DFT results

## ordered Mg0.4Zn0.6O [Pna21]
HSE06 hybrid DFT results
average volume per atom: 12 Å³ per atom

## Mn3Al2B [P4132]
r2SCAN meta-GGA results
average volume per atom: 12 Å³ per atom

## CsTlZnB2O5 [P21/c]
r2SCAN meta-GGA results
average volume per atom: 16 Å³ per atom

## Ti2Co2GeTe [I-42d]
r2SCAN meta-GGA results
average volume per atom: 16 Å³ per atom

## NdEuON [P4/mmm]
r2SCAN meta-GGA results
average volume per atom: 16 Å³ per atom

## Ru2Ta3O10 [P42/mnm]
r2SCAN meta-GGA results
average volume per atom: 11 Å³ per atom

## Pd3S [Cmcm]
r2SCAN-L results
average volume per atom: 16 Å³ per atom

## Li2Ca6NiCu3As6 [P-62m]
BEEF-vdW results
average volume per atom: 21 Å³ per atom

## Rb2CuCl3 [Pnma]
r2SCAN meta-GGA results
average volume per atom: 29 Å³ per atom

## X2-YSO [C2/c]
HSE06 hybrid DFT results
average volume per atom: 13 Å³ per atom
measured: volume = 13.83 Å³/atom (diffraction)

## ScMgHfGaB5 [P-3m1]
r2SCAN meta-GGA results
average volume per atom: 11 Å³ per atom

## Li4ScHf2N5 [P21/m]
r2SCAN meta-GGA results
average volume per atom: 10 Å³ per atom

## Zr5TaC6 [C2/c]
r2SCAN meta-GGA results
average volume per atom: 13 Å³ per atom

## palladium disulfide [C2/c]
r2SCAN+rVV10 results
average volume per atom: 18 Å³ per atom
measured: PdS2 (Pbca): volume = 18.99 Å³/atom (diffraction)

## ThSiC2 [I-42d]
r2SCAN meta-GGA results
average volume per atom: 14 Å³ per atom

## MoAlB MAB phase
r2SCAN meta-GGA results
average volume per atom: 12 Å³ per atom
measured: volume = 11.61 Å³/atom (diffraction)

## Ba3ZnO4 [I-43d]
r2SCAN meta-GGA results
average volume per atom: 20 Å³ per atom

## Co2GeAs3 [P21]
r2SCAN meta-GGA results
average volume per atom: 15 Å³ per atom

## CaAl2As2 [P63/mmc]
r2SCAN+rVV10 results
average volume per atom: 23 Å³ per atom

## Ni2IrPt [R-3m]
r2SCAN meta-GGA results
average volume per atom: 13 Å³ per atom

## L21 Co2MnSi
r2SCAN meta-GGA results
average volume per atom: 11 Å³ per atom
measured: volume = 11.09 Å³/atom (diffraction)

## CsBaHf4Sb4N2 [P4/mmm]
r2SCAN meta-GGA results
average volume per atom: 27 Å³ per atom

## Y2Ni [P3m1]
r2SCAN meta-GGA results
average volume per atom: 25 Å³ per atom

## Sr2PbBi2Si3O12 [P21/m]
r2SCAN meta-GGA results
average volume per atom: 14 Å³ per atom